Task: estimate the DFT (PBEsol) result for the (010) facet of sinoite (disilicon dinitride oxide) (11.1 Å film).
Answer: calculated band gap 2.99 eV

Task: estimate the PBE0@PBE result for the (001) surface of ZrSnO4 [I41/amd] (3.4 Å film).
Answer: calculated band gap 2.33 eV

Task: estimate the DFT-LDA result for the (11-20) Y2OTe2 surface [P-6m2] (8.0 Å film).
Answer: calculated band gap 0.82 eV

Q: What does r2SCAN+D3(BJ) give for In2PAs [R3m]?
A: The calculated band gap is 0.27 eV.

Q: What does PBE+D3(BJ) give for the (110) facet of strontium hexaboride (SrB6) [Pm-3m] (8.9 Å film)?
A: The calculated band gap is 0.00 eV.
Measurements on bulk SrB6 (cubic hexaboride, Pm-3m) find a band gap of 1.15 eV (single crystal, ARPES).

Q: What does HSE06 hybrid DFT give for a slab model of the (110) surface of TiSnS4 (about 8 Å thick (on the ordered crystal's own axes))?
A: The calculated band gap is 1.40 eV.

Task: estimate the HSE06 hybrid DFT result for Al3B3N3SbP2 [P-62m].
Answer: calculated band gap 0.00 eV

Task: estimate the HSE06+D3(BJ)-ATM result for a 2D form of tungsten telluride (WTe2).
Answer: calculated band gap 1.66 eV

Task: estimate the rev-vdW-DF2 result for ordered Si1.5Sn0.5C [P3m1].
Answer: calculated band gap 0.00 eV

Q: What does DFT (PBEsol) give for ScInGa2O6 [R3]?
A: The calculated band gap is 2.80 eV.

Task: estimate the DFT (PBE) result for MgPb4SnSe2S4 [Pm].
Answer: calculated band gap 0.19 eV

Q: What does HSE06 hybrid DFT give for a 2D form of ordered ZrNCl0.5Br0.5 [R3m] (2 layers)?
A: The calculated band gap is 2.50 eV.